First-principles data

formula; space group; system; functional; result; measured
CsGeSb; P3m1, No. 156; -; WC; bulk modulus B 29 GPa; -
SrHOBr; P63mc; -; r2SCAN; "density ρ 3.801 g cm⁻³; average nearest-neighbor distance 1.840 Å; a-axis length 4.194 Å; unit cell dimension c 10.59 Å; average nearest-neighbor distance at the 13-coordinate Br site 3.313 Å"; -
AuCuHf2; P4/mmm, No. 123; -; PBEsol; "(ρλ)_avg over directions 9.855 10⁻¹⁶ Ω m²; in-plane ρ_0 × λ (⊥ c) 9.925 10⁻¹⁶ Ω m²; bulk resistivity × MFP, c direction 9.717 10⁻¹⁶ Ω m²; Poisson's ratio from the Hill-averaged bulk and shear moduli 0.426"; -
ordered In0.5Ga0.5S; P2_1/m, No. 11; -; HSE06; formation energy per atom -0.57 eV atom⁻¹; -
rock-salt CdS; Fm-3m; -; PBEsol; highest Gamma-point phonon wavenumber of the calculated cell 253.4 cm-1; -
TaRhAuMn; I-4m2; on the lattice of TaRhNiMn; r2SCAN; theoretical energy band gap 0.00 eV; -
O4TaY; I-4m2, No. 119; -; MACE-MPA-0 (machine-learned potential); atomic volume 15.2 Å^3/atom; O4TaY (P2/c): volume 12.21 Å³/atom (diffraction)
ordered Zn0.2Hg0.8Se; I-4m2, No. 119; constrained to the CdHg4Se5 lattice; PBE0+SOC; theoretical smallest valence-to-conduction band gap at the same k-point 0.554 eV; -